DFT-HSE06 predicts that TaPt5 (#12) (remark: doubtful: it includes the strain energy of another functional's geometry) has an E_form of -0.7 eV per atom.

DFT-HSE06 predicts that the (110) surface of NbWMo2 (F-43m) (9.0 Å film) (remark: doubtful: it includes the strain energy of another functional's geometry) has a surface energy per unit area of 3.2 J m⁻².

HISS predicts that the (010) surface of AgInZrTe3 (P21/m) (6.1 Å film) has a calculated E_gap of 0.0 eV.

DFT-r2SCAN gives the (11-20) surface of Ni2CuAl4 (R3m) (6.9 Å film) an electron work function of 4.3 eV.

DFT-HSE06 predicts that NaAlI4 (#82) has an average volume per atom of 50 Å³ per atom. In the lab, NaAlI4 (Pnma) shows a volume of 41.29 Å³/atom (diffraction).

DFT-HSE06 predicts that a Ta-on-Zr substitution (Ta_Zr) (14-fold site) in Zr5Ga4 (#193) (1 in 20) has a substitution energy of 0.4 eV.

optB88-vdW gives the (110) surface of Sr3Au4Cu2 (C2/m) (8.3 Å film) a calculated E_gap of 0.0 eV.

MEAM (force field) predicts that FeCo3 (I4/mmm) (remark: without LO-TO splitting) has a highest-frequency Γ mode without LO–TO splitting of 286 cm⁻¹.

DFT-r2SCAN predicts that the (110) surface of GeSiC (I41md) (3.6 Å film) has an electron work function of 4.7 eV.

DFT-PBEsol predicts that an As-on-Te substitution (As_Te) in Cd4MnSe4Te (#82) (1 in 4) has a net magnetic moment of the simulation cell (spin only) of 19 μ_B and a largest atomic spin magnetic moment of 4.119 μ_B.

vdW-DF2 gives Au8Zn2Sn (#12) (remark: doubtful: it includes the strain energy of another functional's geometry) an E_form of 0.1 eV per atom.

DFT-r2SCAN predicts that a (110)-oriented surface of RuPdGa2 (#123) (6.5 Å film) has an average nearest-neighbor distance ⟨dNN⟩ of 2.565 Å, a z_max − z_min of the slab's atomic positions of 4.476 Å and a closest atom–atom distance of 2.510 Å.

DFT-PBEsol gives a (100)-oriented surface of Sr2Ag (#62) (8.8 Å film) a density of states within about 0.2 eV of the Fermi energy of 0.781 states/eV per atom.

DFT-HSE06 gives Ca3Au2AgIn3 (P31m) a density of states within about 0.4 eV of the Fermi energy of 0.424 states/eV per atom.

SG4 predicts that a (010)-oriented surface of Cu2SiS3 (#43) (16.5 Å film) has an ionization potential of 5.0 eV.

r²SCAN+D3(BJ)-ATM gives a (10-11)-oriented surface of AlB2 (#191) (14.2 Å film) a surface energy per unit area of 1.7 J m⁻².

DFT-PBEsol gives the (001) surface of ZrS2 (Fd-3m) (5.1 Å film) an ionization potential of 6.0 eV. As measured, ZrS2 (P-3m1) has an ionisation energy of 6.9 eV (single crystal, (001) face, photoemission threshold).

PBE0 predicts that neutral P on the Hg site (P_Hg) in AgHgPS4 (#7) (28-atom cell) (remark: doubtful) has a calculated largest Eg near the Fermi energy of 1.783 eV. Experimentally, undoped AgHgPS4 (Pc) has a band gap of 2.63 eV (optical band gap).

DFT-r2SCAN gives a (010)-oriented surface of Si5CGe4 (#8) (5.6 Å film) (remark: doubtful) an electron work function of 5.0 eV.

DFT-PBEsol predicts that Mn3FeAl2B4 (#8) has a volumetric mass density of 5.882 g/cc, an average nearest-neighbor distance ⟨dNN⟩ of 1.994 Å, a unit-cell parameter a of 5.760 Å, a lattice parameter b of 5.650 Å, a unit-cell edge length c of 5.700 Å and a conventional-cell β of 104.6 deg.

DFT (LDA) predicts that a (100)-oriented surface of CaBiO2I (#107) (4.0 Å film) has a calculated Eg^dir of 2.484 eV.

SOGGA11 predicts that HfZr4Ti2N7 (#160) (remark: doubtful: it includes the strain energy of another functional's geometry) has an E_form of -1.8 eV per atom.

DFT-PBEsol predicts that CsPdO6I (#149) has an electron effective mass m* of 1.77 m_e.

DFT-r2SCAN gives a neutral H interstitial (H_i) in GeSi2 (#141) (30-atom cell) a greatest distance moved by any host atom of 0.438 Å.

HISS predicts that the (100) surface of YPt3As (I4mm) (4.0 Å film) has a calculated E_gap of 0.0 eV.

DFT-HSE06 gives a (101)-oriented slab of Cu2Al5 (about 8 Å thick, with Co for the outermost Cu) (remark: doubtful) a density of states within about 0.2 eV of the Fermi energy of 0.276 states/eV per atom and a largest atomic spin magnetic moment of 1.759 μ_B.

DFT-PBEsol gives a neutral O interstitial (O_i) in MnCu4Sn (#8) (36-atom cell) a greatest distance moved by any host atom of 0.395 Å.

DFT-r2SCAN predicts that a (100)-oriented surface of ZrMnPt2 (#119) (5.9 Å film) (remark: doubtful: it includes the strain energy of another functional's geometry) has a surface energy per unit area of 2.2 J m⁻².

PBEsol+DMFT predicts that Cs2CoSe2F (P-3m1) has a largest screened d-shell local moment in the paramagnetic phase of 0.032 μ_B and a largest unscreened (instantaneous) d-shell local moment of 1.347 μ_B.

DFT-r2SCAN predicts that NiRu7Si12 (#21) has an E_form of -0.5 eV per atom.

DFT-PBEsol predicts that Co2WSi2 (#139) (remark: without LO-TO splitting) has a highest-frequency Γ mode without LO–TO splitting of 585 cm⁻¹.

DFT-r2SCAN predicts that La5Ir2Sn (#69) has a density of states within about 0.4 eV of the Fermi energy of 0.903 states/eV per atom.